First-principles data

At the rVV10 level, FeAs2O (Pmc21, orthorhombic) (-3.6% strain applied along the [100] axis) shows a maximum zone-centre phonon frequency ω_max of the modelled cell of 523.5 cm⁻¹, a maximum atom-resolved spin moment of 2.835 μB, an elastic strain energy of 8.529 meV per atom and a uniaxial stress σ (positive in tension) of -3.930 GPa.
At the HSE06 level, Ca2InGaN2 (calcium indium gallium nitride) (P4mm, tetragonal) shows a min. optical phonon freq. at Γ (imag. as negative) of 102.4 cm⁻¹.
At the CAM-B3LYP level, SrPb2O2Cl2 (C2/m, monoclinic) shows a calculated minimum direct band gap of 6.290 eV.
According to PBEsol, AuB4 (gold boride) (R-3m, rhombohedral) has an out-of-plane (c-axis) ρλ product of 13.04 10⁻¹⁶ Ω m².
At the MACE-MPA-0 (machine-learned potential) level, intermetallic ScTiAuGa (P4mm, tetragonal) shows a formation energy per atom of -0.5 eV atom⁻¹.
At the r2SCAN level, BeAu2SnS4 (beryllium gold tin sulfide) (I-4, tetragonal) shows a directionally averaged hole effective mass (harmonic mean) of 0.246 mₑ.
According to PBEsol+SOC, InGaAlVAs4 (Pm, monoclinic) (+2.4% strain applied along the [100] axis) has a net magnetization of 0.2 μ_B/atom.
According to MACE-MPA-0 (machine-learned potential), Co2NiSi3P6 (C2, monoclinic) has a volume per atom of 16 Å^3/atom.
At the LDA level, intermetallic MgTiCu4 (F-43m, cubic) (lattice parameters set to MgHfCu4 values) shows an electronic DOS in a window of about ±0.2 eV centered on the Fermi energy of 0.578 states/eV per atom.
According to PET-OMat-S (machine-learned potential), intermetallic BaPt3Ga2 (P6/mmm, hexagonal) has a volume per atom of 20 Å^3/atom.
At the PBEsol level, Cd2Pb2STe3 (P3m1, trigonal) shows a formation energy per atom of -0.3 eV atom⁻¹.
At the r2SCAN0 level, zinc-blende beryllium oxide shows a calculated bandgap energy of 10.0 eV. Measurements on BeO (wurtzite, P63mc) find a band gap of 10.6 eV.
According to r2SCANh, PbSn4SeTe4 (I4mm) (+3% biaxial strain in the (100) plane) has a calculated bandgap energy of 0.4 eV.
At the r2SCAN level, intermetallic V2RhPt (P4/mmm, tetragonal) shows an electronic DOS in a window of about ±0.4 eV centered on the Fermi energy of 0.842 states/eV per atom.
According to HSE12, intermetallic La6InAgZn4 (I4/mmm, tetragonal) has a volume per atom of 28 Å^3/atom.
According to r2SCAN, intermetallic Ti2Cr (Cmcm, orthorhombic) (+1.2% strain applied along the [010] axis) has a min. optical phonon freq. at Γ (imag. as negative) of 115.5 cm⁻¹.